DFT results

* MoTiC2 (P-6m2): DFT-r2SCAN volume per atom 11.9 Å³ per atom
* L10 MnNi: DFT-r2SCAN (remark: doubtful: it relaxed to a cell whose proportions differ from the given one's by over 8%) volume per atom 12.0 Å³ per atom; vs measured: volume 11.89 Å³/atom (diffraction)
* MgLaLuO4 (I4mm), P = 9 GPa: MACE-MPA-0 (machine-learned potential) volume per atom 12.0 Å³ per atom
* Zr2GeSiO8 (P-4m2), biaxial ε∥ = -1.5%, (100) plane: DFT (LDA) volume per atom 23.9 Å³ per atom
* TiPtNi2Si4 (Pm), P = 15 GPa: DFT (LDA) volume per atom 12.2 Å³ per atom
* LaPbAlTiO6 (P42/mmc), -2% biaxial strain in the (001) plane: PET-MAD-S 1.6 (machine-learned potential) volume per atom 11.2 Å³ per atom
* In3AlP2Sb2 (R3m), -0.5% uniaxial strain parallel to [11-20]: DFT-PBEsol volume per atom 28.4 Å³ per atom
* SnC (P63/mmc): optB86b-vdW volume per atom 22.7 Å³ per atom
* Zr2N (P42/mnm): DFT-PBEsol volume per atom 15.7 Å³ per atom
* rutile VO2 (P42/mnm), biaxial ε∥ = +1.2%, (110) plane: DFT-PBEsol volume per atom 9.8 Å³ per atom; vs measured: unstrained VO2 (P42/mnm): volume 9.77 Å³/atom (diffraction)
* Ni3Pd (Fm-3m), P = 2 GPa: DFT-PBE volume per atom 12.1 Å³ per atom
* CdCl2-type CoCl2 (R-3m), -0.8% uniaxial strain along [11-20]: vdW-DF-cx volume per atom 18.9 Å³ per atom; vs measured: unstrained CoCl2 (R-3m): volume 21.09 Å³/atom (diffraction)
* InSbS4 (Cmmm), P = 6 GPa: PET-OMAD-S (machine-learned potential) volume per atom 21.6 Å³ per atom
* Y2Sc2InN5 (R3m), biaxial ε∥ = +0.5%, (0001) plane: DFT-PBEsol volume per atom 12.8 Å³ per atom
* Co3Cu3Sn2 (R3m): DFT (LDA) volume per atom 13.9 Å³ per atom
* HfWO5 (Pmm2), biaxial ε∥ = +2%, (001) plane: MACE-MPA-0 (machine-learned potential) volume per atom 15.2 Å³ per atom
* hexagonal close-packed Ti: LAK volume per atom 18.0 Å³ per atom; vs measured: volume 17.66 Å³/atom (diffraction)
* In5AlSb6 (Cm): DFT-r2SCAN volume per atom 34.2 Å³ per atom
* BaSrTa2O6 (Amm2): PET-MAD-S 1.6 (machine-learned potential) volume per atom 13.3 Å³ per atom
* ThAu2Al2 (P4/nmm): DFT-PBEsol volume per atom 19.8 Å³ per atom
* Te-I: WC volume per atom 31.9 Å³ per atom; vs measured: volume 33.94 Å³/atom (diffraction)
* RuCrCN (P63mc), P = 2.5 GPa: MACE-MPA-0 (machine-learned potential) volume per atom 8.6 Å³ per atom
* Sc2O3 (R-3c): DFT (LDA) volume per atom 11.2 Å³ per atom; vs measured: Sc2O3 (Ia-3): volume 11.80 Å³/atom (diffraction)
* high quartz (SiO2), biaxial ε∥ = +1.5%, (11-20) plane: non-SCC DFTB (tight binding) volume per atom 13.2 Å³ per atom; vs measured: unstrained SiO2 (P6222): volume 13.23 Å³/atom (diffraction)
* LuYSc2O6 (R32): DFT-PBE volume per atom 12.7 Å³ per atom
* antifluorite K2ReCl6: DFT-PBE (remark: not the ground state) volume per atom 28.3 Å³ per atom; vs measured: volume 26.64 Å³/atom (diffraction)
* Cd2SnGeO6 (R3): DFT-PBE volume per atom 11.9 Å³ per atom
* PbZrO3 (Amm2), -1% uniaxial strain parallel to [010]: PET-OMat-S (machine-learned potential) volume per atom 14.9 Å³ per atom; vs measured: unstrained PbZrO3 (Amm2): volume 14.36 Å³/atom (diffraction)
* Nb2WTiO8 (Pm): DFT-PBE volume per atom 11.5 Å³ per atom
* zinc-blende SiSn, +2% uniaxial strain parallel to [111]: PET-OMat-S (machine-learned potential) volume per atom 28.4 Å³ per atom
* TaW3 (Ama2), +0.75% uniaxial strain parallel to [001]: PET-OMat-S (machine-learned potential) volume per atom 17.0 Å³ per atom
* GaVGe2 (R3m), P = 2 GPa: PBE+D3(BJ) volume per atom 15.9 Å³ per atom